Computed values

According to DFT-r2SCAN, Al16Ir7Ti6 (space group Fm-3m) has a ΔHf of -0.84 eV/atom. According to DFT-PBEsol, Sn15FeBi16O56 (space group C2/m) has a ΔHf of -1.52 eV/atom. According to DFT-r2SCAN, ordered Hf2.5Zr0.5C2 (space group C2/m) has a ΔHf of -0.85 eV/atom. At the r2SCAN+rVV10 level, Ta6Nb (space group R-3) shows a ΔHf of 0.00 eV/atom. According to DFT-r2SCAN, PtCaSi3 (space group I4mm) has a ΔHf of -0.68 eV/atom. According to r2SCAN+rVV10, Zr2KTe6 (space group Immm) has a ΔHf of -0.96 eV/atom. At the r2SCAN+rVV10 level, NaAl(AsO4)F (space group C2/c) shows a ΔHf of -2.50 eV/atom. At the DFT-r2SCAN level, TlCa3N (space group Pm-3m) shows a ΔHf of -0.77 eV/atom. At the DFT-r2SCAN level, In2CdGeAs4 (space group I-42m) shows a ΔHf of -0.27 eV/atom. According to DFT-r2SCAN, Ni12Nd2Ge8H (space group P3m1) (no spin) has a ΔHf of -0.40 eV/atom. At the HSEsol level, NaCl-type magnesium telluride shows a ΔHf of -0.99 eV/atom. In the lab, MgTe (P63mc) shows a formation enthalpy of -208 kJ/mol (powder, tabulated experimental enthalpy). At the DFT-r2SCAN level, ZrSc2N3 (space group C2/m) shows a ΔHf of -2.14 eV/atom. At the DFT-PBEsol level, Bi3Sr (space group Pm-3m) shows a ΔHf of -0.50 eV/atom. According to DFT-r2SCAN, IrNiBa2 (space group R3m) has a ΔHf of -0.20 eV/atom. According to DFT-HSE06, TiPbO4 (space group Cmmm) has a ΔHf of -1.92 eV/atom. According to DFT-r2SCAN, Au2SiO3 (space group P212121) has a ΔHf of -1.34 eV/atom.